DFT results

formula	symmetry	case	measured	theory	remark	result
CdSnS2	R-3m	-	-	HISS	-	computed band gap 0.79 eV
ordered In0.5Ga0.5Se0.25S0.5Te0.25	Cm	-	-	r2SCAN+D3(BJ)	-	hole mass (harmonic mean over directions) 0.312 m_e; highest zone-centre vibration of the computed cell 324.5 cm⁻¹; energy of mixing from In2Ga2Se3Te and In2Ga2S3Te in the Cm structure -0.456 meV/atom
BaSrCrTaO6	F-43m	-	-	PBEsol+U	not the ground state; doubtful: it includes the strain energy of another functional's geometry	energy of mixing from Sr2CrTaO6 and Ba2CrTaO6 in the I4/m structure 7.993 meV/atom
chalcopyrite CdSnAs2	I-42d	+0.8% biaxial strain in the (110) plane	-	MACE-MPA-0+D3(BJ) (machine-learned potential)	-	lowest optical phonon at the zone centre (negative if imaginary) 25.78 cm⁻¹
Mg2CdSn2Te5	R3m	-	-	HISS	-	computed smallest direct gap 1.064 eV; hole mass (harmonic mean over directions) 0.822 m_e
C	R-3m	+3.6% uniaxial strain along [0001], other dimensions held	unstrained C (diamond, Fd-3m): highest zone-centre phonon = 1332 cm⁻¹ (single crystal, T2g, Raman)	GFN1-xTB (tight binding)	doubtful: the k-mesh, or the interpolation on it, may be too coarse; without LO-TO splitting	top optical phonon 1512 cm⁻¹
Sc3TiAu4	P4/mmm	-	-	GGA-PBEsol	without LO-TO splitting	top optical phonon 251 cm⁻¹
RbAu3Si	R3m	+1.5% biaxial strain in the (11-20) plane	-	PET-OMat-S (machine-learned potential)	-	volume 24.5 Å³ per atom
TaPt3	Pm-3m	-	-	r²SCAN	-	density of states within about 0.2 eV of the Fermi level 1.212 states/eV per atom; mean Fermi velocity 2.605 10⁵ m/s
RbK2TeH	P4/mmm	-	-	GGA-PBEsol	-	bulk modulus 16 GPa
Hg4SiGe3Te4	P3m1	-0.75% biaxial strain in the (0001) plane	-	HSE	-	computed band gap 0.00 eV
HfTi2Os3Al6	Imm2	-	-	r²SCAN	-	lowest optical phonon at the zone centre (negative if imaginary) 72.86 cm⁻¹
KRb2P	Fm-3m	-	-	r²SCAN	without LO-TO splitting	top optical phonon 129 cm⁻¹
ordered Rb1.5Na1.5As	R-3m	-	-	SevenNet-l3i5 (machine-learned potential)	-	elastic constant C44 6.41 GPa; highest zone-centre vibration of the computed cell 251.6 cm⁻¹; Poisson's ratio (Hill average) 0.326; longitudinal speed of sound in a polycrystal 2.742 km/s; transverse speed of sound in a polycrystal 1.394 km/s; elastic Debye temperature 137.4 K
Ba2SnTe3	P-3m1	-	-	PET-OMat-S (machine-learned potential)	-	elastic constant C44 26.78 GPa; Poisson's ratio (Hill average) 0.267; longitudinal speed of sound in a polycrystal 3.203 km/s; transverse speed of sound in a polycrystal 1.805 km/s; elastic Debye temperature 173.8 K
K4ZnBi2	R-3m	-	-	PET-OMAD-S (machine-learned potential)	-	bulk modulus 12 GPa
Lu2InS	R-3m	-	-	SOGGA	-	volume 22.1 Å³ per atom
NaAuS3	C2/c	-	-	PET-OMat-S (machine-learned potential)	-	energy of formation -0.37 eV per atom
ordered Mg0.4Cd0.6Te	I-4m2	+1.6% uniaxial strain along [100]	Mg0.4Cd0.6Te (alloy, F-43m): band gap = 2.35 eV (film, 5 K)	HSE	-	computed smallest direct gap 2.083 eV
Ba2CaO3	C2/c	-	-	GGA-PBEsol	-	static permittivity 23.6
Ag5In	P-62m	-	-	GGA-PBEsol	-	bulk modulus 110 GPa
Sc2HfAlC	P4/mmm	-	-	GGA-PBEsol	-	density of states within about 0.4 eV of the Fermi level 0.391 states/eV per atom; highest zone-centre vibration of the computed cell 585.0 cm⁻¹
Mg5CdTe6	P31m	-	-	r²SCAN	-	static permittivity 7.7
Zr2N2Se	P63/mmc	at 4 GPa	-	GGA-PBEsol	-	volume 14.6 Å³ per atom
Ga2AlNP2	I-4m2	-2.4% biaxial strain in the (001) plane	-	SCAN0	-	computed smallest direct gap 2.174 eV
CdGa2O4	P-42m	+2.4% biaxial strain in the (001) plane	unstrained CdGa2O4 (Fd-3m): band gap = 3.5 eV (powder, diffuse reflectance)	r2SCAN0	-	computed smallest direct gap 4.088 eV
AlGa4N3O3	Pmm2	-	-	r²SCAN	-	mean electronic relative permittivity 4.074; long-wavelength refractive index (mean over directions) 2.018
MoCu2	P6/mmm	-	-	BEEF-vdW	-	lowest optical phonon at the zone centre (negative if imaginary) 80.32 cm⁻¹
Sc2TiIn3	P4/mmm	-	-	N12	-	net moment 0.00 μB per atom
La2Fe2Al2C	C2/m	+1.6% biaxial strain in the (001) plane, other dimensions held	-	r²SCAN	-	density of states within about 0.2 eV of the Fermi level 0.622 states/eV per atom; energy relative to the unstrained cell 5.374 meV/atom; mean in-plane stress, positive in tension 2.684 GPa
CaIrNiSi2	I-4m2	-	-	DFT-LDA	-	energy of formation -0.84 eV per atom
Sr2TaNO3	Cmcm	-	-	SevenNet-0 (machine-learned potential)	-	lowest optical phonon at the zone centre (negative if imaginary) -79.14 cm⁻¹